Computed values

Compound & Space group & Case & Theory & Remark & Result & experiment \\
\hline
rhombohedral C60 polymer (C) & R-3m & (10-14) face & HSE06, as a correction to r2SCAN+rVV10 & - & HSE06 ionization potential 5.53 eV; depth of the HSE06 conduction band minimum below the vacuum level 4.14 eV & C (diamond, Fd-3m): electron affinity = -1.3 eV (hydrogen-terminated surface); C60 (fullerite, Fm-3m): ionisation energy = 6.2 eV (UPS) \\
CuMn2AlO6 & Ibca & - & r2SCAN+U & - & ΔHf -2.0 eV/atom & - \\
HgTlIn2P4 & I-42m & - & r2SCAN+rVV10 & - & ΔHf 0.0 eV/atom & - \\
Sr3PbO4 & Fmm2 & - & HSE06 & - & magnetization M 0.0 μB/atom & - \\
MgCdZn2Se4 & I-4 & - & r2SCAN+rVV10 & - & ρ 4.90 g/cm^3; energy above the convex hull of competing phases 14 meV per atom; cohesive energy Ec 3.10 eV/atom & - \\
Nb15MnC16 & Im-3m & - & r2SCAN & - & rigidity modulus 188 GPa; E-modulus 464 GPa & - \\
Sr2La2O5 & R-3m & - & HSE06 & - & calculated energy gap 5.0 eV & - \\
Ta2FeCoGeSb & I212121 & - & r2SCAN+rVV10 & - & magnetization M 0.0 μB/atom & - \\
La3CdAlS7 & P63 & - & HSE06 & - & calculated smallest direct band-gap energy Eg,dir 3.37 eV; calculated band gap in the presence of spin-orbit coupling 3.26 eV & - \\
Sc2O2Te & I4/mmm & - & QSGW & - & calculated energy gap 1.2 eV & - \\
ScNi3 & Pmc21 & (0 1 2) face & r2SCAN & - & surface energy 2.0 J/m2 & - \\
Sr32RhSn15 & Im-3m & - & r2SCAN & - & ΔHf -0.7 eV/atom & - \\
Ta2WRe4Al & I4/mmm & (0 0 1) face & r2SCAN & - & surface energy 3.7 J/m2 & - \\
Ba24SbN7F24 & Cm & (2 0 -1) face & r2SCAN & may be polar & surface energy 0.3 J/m2 & - \\
1T-MoS2 & - & (01-11) face & r2SCAN+D4 & perhaps lowered by a distortion & surface energy 0.2 J/m2 & - \\
CoMnO2 & R-3m & u: Mn 4 & r2SCAN+U with 4 eV on Mn & - & O₂ evolution overvoltage 0.56 V; reaction Gibbs energy ΔG of the OH-to-O step 1.79 eV; OH adsorption free energy 1.39 eV & - \\
Ba3Th3MoSb2 & P-62m & (10-10) face & PBEsol & - & surface energy 0.6 J/m2 & - \\
CaYO2 & P4/nmm & (1 1 0) face & r2SCAN & on (110), next to Y & r2SCAN energy of H2 fragments coadsorbed on neighboring sites -1.60 eV & - \\
BaAc2GeSe2 & Pmmn & (010) surface & r2SCAN+rVV10 & - & surface energy 0.6 J/m2 & - \\
Ba3PO2N2F & C2/c & (110) surface & r2SCAN & about 1.7 eV less on a face of like energy & ionization potential (semilocal DFT) 3.52 eV; EA (semi-local DFT) 0.11 eV & - \\
Tb4ReGa12 & Im-3m & - & r2SCAN & 4f levels left out & calculated energy gap 0.0 eV & - \\
Ca2CuSbTe & P63/mmc & - & r2SCAN+rVV10 & - & rigidity modulus 35 GPa; E-modulus 86 GPa & - \\
CaAl2ThO6 & Pmc21 & (0 1 0) face & r2SCAN & - & surface energy 1.6 J/m2 & - \\
MnGa15As15Se & Cm & - & r2SCAN & - & ρ 5.21 g/cm^3; energy above the convex hull of competing phases 36 meV per atom; cohesive energy Ec 3.30 eV/atom & - \\
Ba3IrO6 & R-3c & - & r2SCAN & - & maximum local magnetic moment 1.14 μB; magnetisation μ0M 0.00 T; magnetic energy difference ΔE = E_other − EFM (lowest-energy other order) -23 meV per magnetic atom & - \\
Cu2SiTe2Se & Cmc21 & (0 1 0) face & r2SCAN+rVV10 & - & surface energy 0.4 J/m2 & - \\
BaAg2SiS4 & I222 & - & r2SCAN+rVV10 & - & calculated energy gap 1.3 eV & BaAg2SiS4 (I-42m): band gap = 2.32 eV (powder, diffuse reflectance) \\
ordered GeSe0.75S0.25 & P-1 & - & r2SCAN+rVV10 & - & ρ 5.04 g/cm^3; energy above the convex hull of competing phases 31 meV per atom; cohesive energy Ec 3.65 eV/atom & - \\
V11S21 & R-3 & - & r2SCAN & the magnetic order is undecided & maximum local magnetic moment 1.82 μB; magnetisation μ0M 0.22 T; absolute DOS spin polarization at EF 100 %; magnetic energy difference ΔE = E_other − EFM (lowest-energy other order) -1 meV per magnetic atom & - \\
NaHf5Ta3Sb4S24 & P312 & - & r2SCAN & - & ΔHf -1.2 eV/atom & - \\
ordered W0.875Mo0.125 & Im-3m & (1 1 0) face & r2SCAN & - & ΔE_ads of undissociated H2O at the r²SCAN level -0.62 eV & - \\
tetragonal WSi2 & I4/mmm & (1 0 1) face, slab: large & RPBE & - & ΔE_C (RPBE) 2.50 eV; ΔE_O (RPBE) -0.63 eV; carbon adsorption energy minus oxygen adsorption energy calculated with the RPBE functional 3.12 eV & - \\